First-principles data

| Formula | Space group | System | Method | Result | lab value |
|---|---|---|---|---|---|
| cubic strontium stannate | Pm-3m, cubic | - | HSE06 | computed band gap 3.14 eV | SrSnO3 (Pnma): band gap = 3.88 eV (powder, optical absorption edge) |
| W7Re2B4C7 | P-6m2, hexagonal | - | r2SCAN | bulk modulus 390 GPa | - |
| Zr3Ni(001) slab | Pnma, orthorhombic | spin-paired calculation | r2SCAN | surface energy 1.86 J/m² | - |
| SrBe3O4 | P6_322, hexagonal | - | r2SCAN | shear modulus 80 GPa; Young's modulus 204 GPa | - |